When TiSi4C5 (Imm2) is calculated with PET-OMAD-S (machine-learned potential) (remark: without LO-TO splitting), the ω_max(Γ) is 840 1/cm.
When In4S2Te3Se (P1) (+2% biaxial strain in the (010) plane, other dimensions held) is calculated with hybrid DFT (HSE06), the mean NN distance is 2.562 angstrom, the minimum first-shell coordination distance d_min of Te is 2.820 angstrom and the longest center-to-vertex distance in the Te coordination polyhedron is 2.863 angstrom.
We ran SG4 on NiAs-type BaO (+1.2% axial strain in the [1-100] direction) (remark: without LO-TO splitting) and found that its ω_max(Γ) is 424 1/cm. When unstrained BaO (Fm-3m) is measured, the highest zone-centre phonon is 146 cm⁻¹ (infrared TO mode).
When the zirconium selenide Zr3Se2 (I4/mmm) is calculated with hybrid DFT (HSE06), the theoretical Eg is 0.00 eV.
When ScRhNiCd (F-43m) is calculated with hybrid DFT (HSE06), the theoretical Eg is 0.00 eV.
When CoPdGe4 (R-3m) (-3% biaxial strain in the (0001) plane) is calculated with DFT (r2SCAN), the minimum optical phonon frequency ω_min at the Γ point (imaginary modes negative) is 64.44 1/cm.
When Ag4SiGeTe6 (Cm) is calculated with PBE0 (remark: doubtful: the k-mesh, or the interpolation on it, may be too coarse), the theoretical Eg is 0.61 eV.
We ran PBE0-1/3 on the lithium oxide LiO (C2/m) (-1.2% axial strain in the [010] direction) and found that its theoretical Eg is 6.62 eV. As measured, unstrained LiO (P63/mmc) has an optical gap of 3.0 eV (powder, 295 K, UV/Vis diffuse reflectance).